Simulation summary

## VCr<sub>3</sub>B<sub>2</sub> (space group Fmm2)
DFT-HSE06 results
remark: without LO-TO splitting
highest zone-center phonon frequency: 710 cm⁻¹

## wurtzite BeS (space group P63mc), at 3 GPa
SCAN+rVV10 results
volume: 13.9 Å³ per atom

## TiFeO<sub>3</sub> (space group Amm2)
optB88-vdW results
calculated band gap: 0.00 eV

## MnP-type PdSi (space group Pnma), under uniaxial strain of -1.2% in the [001] direction
DFT-HSE06 results
remark: without LO-TO splitting
highest zone-center phonon frequency: 390 cm⁻¹

## ordered FeSi<sub>0.25</sub>Ge<sub>0.75</sub> (space group Im-3m)
DFT-r2SCAN results
volume: 11.3 Å³ per atom

## Cu2O (space group Pn-3m), at 4 GPa
DFT-HSE06 results
calculated band gap: 2.06 eV
expt.: Cu2O (cuprite, Pn-3m) at ambient pressure: band gap 2.2 eV

## MnTe<sub>2</sub> (space group P-3m1)
LAK results
net magnetic moment: 1.04 μB per atom

## NaGeSb (space group P6<sub>3</sub>mc)
DFT-r2SCAN results
lowest optical phonon at the zone centre (negative if imaginary): 32.92 cm⁻¹

## CuS (space group P6<sub>3</sub>mc)
DFT-r2SCAN results
remark: without LO-TO splitting
highest zone-center phonon frequency: 327 cm⁻¹
expt.: CuS (P63/mmc): highest zone-centre phonon 475 cm⁻¹ (film, Raman spectroscopy)

## HgCdSe2 (space group Cm), at 4 GPa
Stillinger-Weber (force field) results
remark: without LO-TO splitting
highest zone-center phonon frequency: 262 cm⁻¹

## A7 Sb, (11-20)-plane biaxial strain: -1%
DFT-HSE06 results
volume: 30.7 Å³ per atom
expt.: unstrained Sb (R-3m): volume 29.96 Å³/atom (4 K, diffraction)

## Mn<sub>4</sub>Al<sub>3</sub>Si (space group P4/mmm)
DFT (LDA) results
density of states within about 0.2 eV of the Fermi level: 0.966 states/eV per atom
spin polarisation near the Fermi level: -44.10 %
largest spin moment on one atom: 1.802 μB

## Cs<sub>2</sub>SrCdCl<sub>6</sub> (space group Fm-3m), (110)-plane biaxial strain: +1.6%
DFT-HSE06 results
volume: 33.5 Å³ per atom

## ZnBiI (space group Cmcm), under uniaxial strain of +0.8% in the [001] direction
HSE06+D3(BJ) results
calculated band gap: 0.48 eV

## La3Y3Bi3Te2Se (space group Cm), at 2 GPa
PET-MAD-S 1.6 (machine-learned potential) results
volume: 30.8 Å³ per atom

## GeIrF<sub>6</sub> (space group R-3)
DFT-HSE06 results
remark: doubtful: it relaxed to a cell whose proportions differ from the given one's by over 8%
calculated band gap: 0.00 eV

## Y<sub>3</sub>LuB<sub>4</sub> (space group Cm), (001)-plane biaxial strain: +1.6%
DFT-HSE06 results
density of states within about 0.2 eV of the Fermi level: 0.470 states/eV per atom
energy relative to the unstrained cell: 5.016 meV/atom
mean in-plane stress, positive in tension: 2.913 GPa

## YMn2Cu (space group #160)
MACE-MPA-0 (machine-learned potential) results
formation energy: -0.02 eV per atom

## GeSi<sub>2</sub> (space group P-3m1), (0001) in-plane biaxial strain of +3%, no out-of-plane cell relaxation
SCAN+rVV10 results
calculated band gap: 0.68 eV

## ordered ZnSe<sub>0.5</sub>Te<sub>0.5</sub> (space group P3m1)
DFT-PBEsol results
lowest optical phonon at the zone centre (negative if imaginary): 27.73 cm⁻¹

## TiSi2C3 (space group Pmm2)
DFT-r2SCAN results
volume: 11.3 Å³ per atom

## VSe (space group Pnma)
HSE12 results
calculated band gap: 0.00 eV

## ZnTi (space group P-6m2)
DFT-r2SCAN results
density of states within about 0.2 eV of the Fermi level: 0.817 states/eV per atom
Drude plasma energy (mean over directions): 3.784 eV
Drude plasma energy (in the basal plane): 4.541 eV
Drude plasma energy (along c): 1.310 eV
resistivity times mean free path, ρλ (mean over directions): 13.92 10⁻¹⁶ Ω m²
resistivity times mean free path, ρλ (in the basal plane): 10.14 10⁻¹⁶ Ω m²

## In<sub>2</sub>B<sub>4</sub>P<sub>3</sub>Sb<sub>3</sub> (space group P3m1)
DFT-r2SCAN results
volume: 19.4 Å³ per atom